{"compound": "Ba₂ThO₄", "space_group": "P2₁/c, #14", "system": "spin polarisation off", "method": "r²SCAN", "average volume per atom [A^3/atom]": 20.1}
{"compound": "NiTiAs₂O₆", "space_group": "R3, #146", "method": "r2SCAN+rVV10", "average volume per atom [A^3/atom]": 13.1}
{"compound": "FeHf₂Ta₃O₁₃", "space_group": "Cm, #8", "method": "PBE", "average volume per atom [A^3/atom]": 14.1}
{"compound": "RbCuFeF₆", "space_group": "P1, #1", "method": "r2SCAN+U", "average volume per atom [A^3/atom]": 15.4}
{"compound": "Fe3Ni20B6", "space_group": "Fm-3m", "method": "r²SCAN", "average volume per atom [A^3/atom]": 9.6}
{"compound": "lead bromide", "space_group": "Fm3̄m, #225", "method": "r²SCAN", "average volume per atom [A^3/atom]": 33.4, "measured": "PbBr2 (Pnma): volume = 30.32 Å³/atom (diffraction)"}
{"compound": "KNi₂Be₄As₂", "space_group": "P4/mmm, #123", "method": "PBEsol", "average volume per atom [A^3/atom]": 14.1}
{"compound": "HfFeH₆", "space_group": "F4̄3m, #216", "method": "r²SCAN", "average volume per atom [A^3/atom]": 7.3}
{"compound": "UTc2B6", "space_group": "R-3m", "method": "r²SCAN", "average volume per atom [A^3/atom]": 9.5}
{"compound": "NiFe₂VO₆", "space_group": "Pc, #7", "method": "r²SCAN", "average volume per atom [A^3/atom]": 9.8}
{"compound": "yttrium oxybromide", "space_group": "I4/mmm, #139", "method": "r2SCAN+D4", "average volume per atom [A^3/atom]": 23.2}
{"compound": "Pb₄O(SO₄)₃", "space_group": "I4̄, #82", "method": "PBE", "average volume per atom [A^3/atom]": 14.9}
{"compound": "Fe₃SnC", "space_group": "Pm3̄m, #221", "method": "PBE", "average volume per atom [A^3/atom]": 11.3}
{"compound": "LiMgAlH₆", "space_group": "P2₁, #4", "method": "r²SCAN", "average volume per atom [A^3/atom]": 8.8}
{"compound": "ZnSbO₂Cl", "space_group": "P2₁/m, #11", "method": "HSE06+D3", "average volume per atom [A^3/atom]": 15.8}
{"compound": "K2W3O10", "space_group": "I4/mmm", "method": "r²SCAN", "average volume per atom [A^3/atom]": 12.7}
{"compound": "URhPdGaGe", "space_group": "P4/nmm, #129", "method": "r²SCAN", "average volume per atom [A^3/atom]": 18.1}
{"compound": "K₂CuNbSe₄", "space_group": "Fddd, #70", "method": "PBE", "average volume per atom [A^3/atom]": 30.4}
{"compound": "BaAg₄Cd", "space_group": "P6̄m2, #187", "method": "r²SCAN", "average volume per atom [A^3/atom]": 23.4}
{"compound": "Ba₂CaMn₂Bi₂O₂", "space_group": "I4/mmm, #139", "method": "r²SCAN", "average volume per atom [A^3/atom]": 24.2}
{"compound": "LiHCl₂", "space_group": "P4̄2₁m, #113", "method": "optB86b-vdW", "average volume per atom [A^3/atom]": 18.1}
{"compound": "Na2PbF4", "space_group": "Fd-3m", "method": "r²SCAN", "average volume per atom [A^3/atom]": 16.2}
{"compound": "calcite lutetium borate", "space_group": "R3̄c, #167", "method": "PBE", "average volume per atom [A^3/atom]": 11.6, "measured": "volume = 11.31 Å³/atom (diffraction)"}
{"compound": "Mn₂CoIn", "space_group": "Imm2, #44", "method": "r²SCAN", "average volume per atom [A^3/atom]": 15.1}
{"compound": "Sr₃LaCo₂O₈", "space_group": "Amm2, #38", "method": "r2SCAN+U", "average volume per atom [A^3/atom]": 13.0}
{"compound": "CaMn2Sn2", "space_group": "I4/mmm", "method": "r²SCAN", "average volume per atom [A^3/atom]": 23.7}
{"compound": "bismuth metasilicate", "space_group": "C2/m, #12", "method": "r²SCAN", "average volume per atom [A^3/atom]": 13.5}
{"compound": "LuFe₂Co₂", "space_group": "I4/mmm, #139", "method": "PBE", "average volume per atom [A^3/atom]": 14.7}
{"compound": "CsMn₂AsPo", "space_group": "Cmcm, #63", "method": "r2SCAN+rVV10", "average volume per atom [A^3/atom]": 30.1}
{"compound": "LiScS2", "space_group": "Cm", "method": "r²SCAN", "average volume per atom [A^3/atom]": 17.9}
{"compound": "Pb2CdWO6", "space_group": "Fm-3m", "method": "r²SCAN", "average volume per atom [A^3/atom]": 14.1}
{"compound": "Rb₃AgC₄", "space_group": "R3̄m, #166", "method": "r²SCAN", "average volume per atom [A^3/atom]": 27.9}